DFT results

r2SCAN+U run on Ca1 Cr2 O14 P4 (P1, No. 1) finished: effective mass of holes at 3° to the a-axis = 2.5 m₀, hole effective mass at 7 degrees from the crystallographic c direction = 28 m₀
r²SCAN run on F4 K2 O2 W1 (C2/m, No. 12) finished: electron density-of-states effective mass = 21 m₀, conduction-band effective DOS at room temperature = 2.3e+21 cm⁻³, energy offset of the second conduction band from the first = 1.52 eV, hole effective mass = 22 m₀, density of states effective mass of holes = 23 m₀, effective DOS N_v (T = 300 K) = 2.7e+21 cm⁻³
r²SCAN run on Ge1 Ni1 Ru1 V1 (I-4m2, No. 119) finished: magnetic moment = 0.24 μ_B/atom
r²SCAN run on Al9 Mn2 Sr1 (P6/mmm, No. 191) finished: elastic tensor component C11 = 143 GPa, elastic tensor component C12 = 58.1 GPa, elastic tensor component C13 = 34.7 GPa, elastic tensor component C33 = 120 GPa, elastic tensor component C44 = 61.7 GPa
r2SCAN+rVV10 run on Rb2 Sr1 Te4 U1 (P2/m, No. 10) finished: average net Bader charge per Rb atom = 0.78 e, average net Bader charge per Sr atom = 1.47 e, average net Bader charge per U atom = 1.83 e, average net Bader charge per Te atom = -1.22 e
r2SCAN+rVV10 shifted to the HSE06 gap run on C2H6OS (P21/c, No. 14) finished: refractive index at 589 nm at 19° to the c axis = 1.58, refractive index n_b at 589 nm = 1.65, n(589 nm) at 14° from the a axis = 1.69
r²SCAN run on LaAu12Al6 (R-3m) finished: average net Bader charge per La atom = 1.74 e, average net Bader charge per Au atom = -1.09 e, average net Bader charge per Al atom = 1.88 e
HSE run on N1 O2 Sr1 Ta1 (Ama2, No. 40) finished: theoretical direct gap E_g^dir = 2.20 eV, theoretical band gap in the presence of spin-orbit coupling = 2.04 eV, theoretical minimum direct band gap with spin-orbit coupling = 2.09 eV [experiment: N1 O2 Sr1 Ta1 (perovskite, I4/mcm): optical gap 2.1 eV (powder, 298 K, diffuse reflectance onset); N1 O2 Sr1 Ta1 (tetragonal perovskite, I4/mcm): band gap 2.1 eV (powder, diffuse reflectance)]